DFT results

NiFe2 [C2/m] by DFT-PBEsol -> crystallographic density D_x 9.117 g cm⁻³, average nearest-neighbor distance ⟨d_NN⟩ 2.390 Å, cell length a 7.734 Å, lattice constant b 3.391 Å, unit-cell parameter c 2.472 Å, angle between the a and c axes of the conventional cell 106.8 °
SrHg intermetallic [Cmcm] by DFT-PBEsol -> crystallographic density D_x 7.477 g cm⁻³, average nearest-neighbor distance ⟨d_NN⟩ 3.268 Å, cell length a 4.192 Å, lattice constant b 11.95 Å, unit-cell parameter c 5.109 Å, ⟨d⟩ from the Hg site to its 9 NNs 3.328 Å
Cu (copper) [Fm-3m] by DFT-PBE (remark: doubtful) -> crystallographic density D_x 8.800 g cm⁻³ [experimental value: density 8.93 g/cm³ (cubic, 298 K)]
CsSrFe4As4 [C2/m] by DFT-PBEsol -> crystallographic density D_x 6.367 g cm⁻³, average nearest-neighbor distance ⟨d_NN⟩ 2.506 Å, lattice constant b 3.792 Å, unit-cell parameter c 7.577 Å, angle between the a and c axes of the conventional cell 105.2 °, ⟨d⟩ from the Cs site to its 20 NNs 3.664 Å
VTa2NbSe8 (vanadium tantalum niobium selenide) [Pmmm] by DFT-PBEsol -> crystallographic density D_x 7.141 g cm⁻³, average nearest-neighbor distance ⟨d_NN⟩ 2.500 Å, cell length a 3.406 Å, lattice constant b 8.784 Å, unit-cell parameter c 8.840 Å, ⟨d⟩ from the Se site to its 3 NNs 2.525 Å
AlSb (aluminum antimonide) [P63/mmc] by DFT-PBEsol -> crystallographic density D_x 4.403 g cm⁻³, average nearest-neighbor distance ⟨d_NN⟩ 2.696 Å, cell length a 4.670 Å, unit-cell parameter c 5.941 Å, ⟨d⟩ from the Sb site to its 5 NNs 2.806 Å [experimental value: AlSb (sphalerite, F-43m): density 4.218 g/cm³]
R-niobium pentoxide by PBE+D3(BJ) -> crystallographic density D_x 4.478 g cm⁻³, average nearest-neighbor distance ⟨d_NN⟩ 1.861 Å, cell length a 12.94 Å, lattice constant b 3.825 Å, unit-cell parameter c 3.983 Å, angle between the a and c axes of the conventional cell 90.66 ° [experimental value: Nb2O5 (phase not stated): density 4.47 g/cm³]
AuGaO2 [P3m1] by PBE+D3(BJ) -> crystallographic density D_x 9.174 g cm⁻³, average nearest-neighbor distance ⟨d_NN⟩ 1.963 Å, cell length a 3.108 Å, unit-cell parameter c 6.464 Å, ⟨d⟩ from the Ga site to its 4 NNs 1.904 Å
Ta6BSi2 [P-62m] by DFT-PBE -> crystallographic density D_x 13.65 g cm⁻³, average nearest-neighbor distance ⟨d_NN⟩ 2.556 Å, cell length a 6.942 Å, unit-cell parameter c 3.360 Å, average distance from the Ta site to the atoms in its nearest-neighbour shell 2.775 Å
zinc-blende boron phosphide by DFT-PBEsol -> crystallographic density D_x 3.003 g cm⁻³, average nearest-neighbor distance ⟨d_NN⟩ 1.958 Å, cell length a 4.521 Å, ⟨d⟩ from the B site to its 4 NNs 1.958 Å [experimental value: density 2.91 g/cm³ (zincblende), a = 4.538 Å (zinc blende, single crystal, 100 K, single-crystal XRD)]
GeTi2O4 [Fd-3m] by DFT-PBE -> crystallographic density D_x 4.516 g cm⁻³, average nearest-neighbor distance ⟨d_NN⟩ 2.086 Å, cell length a 8.809 Å, ⟨d⟩ from the Ti site to its 6 NNs 2.078 Å
YAl3O6 (yttrium aluminum oxide) [C2/m] by DFT-PBE -> crystallographic density D_x 3.771 g cm⁻³, average nearest-neighbor distance ⟨d_NN⟩ 1.847 Å, cell length a 10.80 Å, lattice constant b 3.289 Å, unit-cell parameter c 6.938 Å, angle between the a and c axes of the conventional cell 108.1 °
PbCl2-type strontium fluoride by DFT-PBE -> crystallographic density D_x 4.517 g cm⁻³, average nearest-neighbor distance ⟨d_NN⟩ 2.489 Å, cell length a 6.383 Å, lattice constant b 3.853 Å, unit-cell parameter c 7.511 Å, minimum distance from Sr to any other atom 2.470 Å [experimental value: SrF2 (Fm-3m): density 4.24 g/cm³ (293 K)]
rock-salt AlAs [Fm-3m] by DFT-PBE -> crystallographic density D_x 4.515 g cm⁻³, average nearest-neighbor distance ⟨d_NN⟩ 2.656 Å, cell length a 5.312 Å, ⟨d⟩ from the Al site to its 6 NNs 2.656 Å [experimental value: AlAs (zincblende, F-43m): density 3.76 g/cm³]
TiRe intermetallic [Cmmm] by DFT-PBE -> crystallographic density D_x 12.77 g cm⁻³, average nearest-neighbor distance ⟨d_NN⟩ 2.654 Å, cell length a 3.102 Å, lattice constant b 4.557 Å, unit-cell parameter c 4.307 Å, ⟨d⟩ from the Re site to its 14 NNs 2.885 Å
YLuO3 (yttrium lutetium oxide) [R-3c] by DFT-PBE -> crystallographic density D_x 7.384 g cm⁻³, average nearest-neighbor distance ⟨d_NN⟩ 2.172 Å, cell length a 5.825 Å, unit-cell parameter c 14.32 Å, ⟨d⟩ from the Y site to its 3 NNs 2.167 Å
SrCa2MgSn2 [Pmn21] by DFT-PBE -> crystallographic density D_x 3.542 g cm⁻³, average nearest-neighbor distance ⟨d_NN⟩ 3.062 Å, cell length a 5.024 Å, lattice constant b 8.117 Å, unit-cell parameter c 9.875 Å, average distance from the Sn site to the atoms in its nearest-neighbour shell 3.287 Å
K2IrF6 (potassium hexafluoroiridate(IV)) [P-3m1] by DFT-PBEsol -> crystallographic density D_x 4.817 g cm⁻³, average nearest-neighbor distance ⟨d_NN⟩ 2.140 Å, cell length a 5.773 Å, unit-cell parameter c 4.592 Å, ⟨d⟩ from the Ir site to its 6 NNs 1.952 Å [experimental value: a = 5.789, c = 4.651 Å (diffraction)]
Mn (manganese) [Im-3m] by DFT-PBE (remark: not the ground state) -> crystallographic density D_x 8.343 g cm⁻³, average nearest-neighbor distance ⟨d_NN⟩ 2.422 Å, cell length a 2.796 Å, ⟨d⟩ from the Mn site to its 8 NNs 2.422 Å [experimental value: Mn (alpha, I-43m): density 7.44 g/cm³ (293 K)]
Ta2S5 [Pbam], at 3 GPa by DFT (r2SCAN) -> crystallographic density D_x 5.098 g cm⁻³, average nearest-neighbor distance ⟨d_NN⟩ 2.309 Å, minimum distance from Ta to any other atom 2.285 Å
YGe2TaO6 [Fm-3m] by DFT (LDA) -> crystallographic density D_x 6.203 g cm⁻³, average nearest-neighbor distance ⟨d_NN⟩ 2.158 Å, cell length a 8.180 Å, ⟨d⟩ from the Y site to its 6 NNs 2.140 Å
Ta2WCrN2 (tantalum tungsten chromium nitride) [P4mm] by DFT-PBE -> crystallographic density D_x 14.56 g cm⁻³, average nearest-neighbor distance ⟨d_NN⟩ 2.145 Å, cell length a 3.056 Å, unit-cell parameter c 7.642 Å, ⟨d⟩ from the Ta site to its 5 NNs 2.206 Å
Pd3Ag3Sn2 intermetallic [Pmm2] by DFT-PBEsol -> crystallographic density D_x 10.93 g cm⁻³, average nearest-neighbor distance ⟨d_NN⟩ 2.839 Å, cell length a 4.618 Å, lattice constant b 5.821 Å, unit-cell parameter c 4.974 Å, ⟨d⟩ from the Pd site to its 12 NNs 2.868 Å
TaNbC2 [Pm] by DFT (r2SCAN) -> crystallographic density D_x 10.23 g cm⁻³, average nearest-neighbor distance ⟨d_NN⟩ 2.154 Å, cell length a 5.175 Å, lattice constant b 3.018 Å, unit-cell parameter c 9.287 Å, angle between the a and c axes of the conventional cell 90.10 °